Calculated properties

crystal	symmetry	case	functional	remark	result	measured
strontium tin tungsten oxide SrSnWO6	P312	-	r²SCAN	-	lowest q = 0 optical phonon frequency ν_opt (minus sign if imaginary) 75.63 cm⁻¹; direction-averaged optical dielectric constant 3.851; mean long-wavelength refractive index 1.962; linear birefringence (e-ray index minus o-ray index) -0.295	-
PbSi5C6	C222	-	GFN1-xTB (tight binding)	-	lowest q = 0 optical phonon frequency ν_opt (minus sign if imaginary) 143.3 cm⁻¹	-
Fr2K2OI2	I4/mmm	-	GGA-PBEsol	-	heat of formation -1.4 eV atom⁻¹	-
indium gallium aluminum arsenide In3GaAl2As6	P3m1	-	r2SCAN+D4	-	calculated minimum direct band gap 0.467 eV	-
barium monoxide (BaO)	P63mc	-	HSE	-	calculated E_gap 3.5 eV	BaO (Fm-3m): band gap = 3.95 eV
GaAl2B2P5	Imm2	-	PET-OMAD-S (machine-learned potential)	-	bulk modulus K 107 GPa	-
Ba3SrAsSe2I	Pm	-	r²SCAN	-	effective mass of electrons 0.41 m_e	-
Ti-W compound TiW	Cmmm	-	GGA-PBEsol	-	average DOS within approximately ±0.2 eV of the Fermi level 1.352 states/eV per atom; mean magnitude of the group velocity on the Fermi surface 4.187 10⁵ m/s; Voigt–Reuss–Hill shear modulus 60.30 GPa; VRH Young's modulus 165.1 GPa; Hill-averaged Poisson ratio 0.369; polycrystalline longitudinal sound velocity 4.860 km/s	-
barium strontium oxide BaSrO4	Pmmn	2/2 superlattice	HSE	-	calculated E_gap 4.0 eV	-
SrZn2GeSi	I4mm	-	r2SCAN+D3(BJ)	-	average DOS within approximately ±0.2 eV of the Fermi level 0.166 states/eV per atom	-
cadmium mercury oxide CdHgO2	P63/mmc	-	r2SCAN+D3(BJ)-ATM	-	heat of formation -0.9 eV atom⁻¹	-
Sc4As3Se	Pm-3m	-	SevenNet-l3i5 (machine-learned potential)	without LO-TO splitting	top zone-centre optical mode 212 cm⁻¹	-
La2SeSO6Cl2	Pm	-	r²SCAN	-	direction-averaged optical dielectric constant 2.825; mean long-wavelength refractive index 1.681	-
Sc-Pd-Cu compound ScPd2Cu	P4/mmm	-	DFT-LDA	-	average DOS within approximately ±0.2 eV of the Fermi level 0.383 states/eV per atom; mean magnitude of the group velocity on the Fermi surface 2.398 10⁵ m/s	-
cadmium mercury zinc sulfide CdHg3ZnS5	R3m	at 1 gigapascals	PET-OMat-S (machine-learned potential)	-	lowest q = 0 optical phonon frequency ν_opt (minus sign if imaginary) 20.66 cm⁻¹	-
Sr-Ga compound SrGa3	R-3m	-	HSE	-	calculated E_gap 0.0 eV	-
zinc silicate-II	-	-	r²SCAN	-	calculated E_gap 3.4 eV	Zn2SiO4 (willemite, R-3): band gap = 5.4 eV
MgPdCuGe	F-43m	-	r²SCAN	-	calculated density 7.575 g cm⁻³; average nearest-neighbor distance ⟨dNN⟩ 2.668 Å; a-axis length 6.163 Å; average distance from the Ge site to its 8 nearest neighbors 2.668 Å	-
cadmium manganese iodide Cd2MnI6	P-31m	-	HLE17	doubtful	hole conductivity effective mass (directional harmonic mean) 1.010 m_e	-
scandium gallium nitride ScGa4N5	I4/m	-	r²SCAN	-	direction-averaged optical dielectric constant 7.852; mean long-wavelength refractive index 2.802; linear birefringence (e-ray index minus o-ray index) -0.005	-
Ta-Ru compound Ta2Ru	I4/mcm	-	DFT-LDA	-	heat of formation -0.1 eV atom⁻¹	-
Ge5S3Te2	C2/m	-	SevenNet-l3i5 (machine-learned potential)	-	lowest q = 0 optical phonon frequency ν_opt (minus sign if imaginary) -109.7 cm⁻¹	-
W-Pt-Pd compound W2PtPd3	Pmm2	lattice parameters set to Nb2PtPd3 values	HSE12s	-	average DOS within approximately ±0.2 eV of the Fermi level 0.433 states/eV per atom	-
yttrium zirconium arsenide YZrAs2	R-3m	lattice parameters set to YZrP2 values	DFT-LDA	-	average DOS within approximately ±0.2 eV of the Fermi level 0.385 states/eV per atom; mean magnitude of the group velocity on the Fermi surface 6.249 10⁵ m/s	-